Calculated properties

Formula  Symmetry  System  Theory  Remark  Mean atomic volume [Å3/atom]  observed
Ni₂AsBr  P-6m2  at a pressure of 10 GPa  MACE-MPA-0 (machine-learned potential)  doubtful: it relaxed to a cell whose proportions differ from the given one's by over 8%  15  -
HfSi  Cmcm  -  PBE  -  20  HfSi (Pnma): volume = 16.97 Å³/atom (diffraction)
IrNiSi4  R-3m  -  PBE  -  14  -
Al2PAs  R3m  at 4 GPa  PBEsol  -  21  -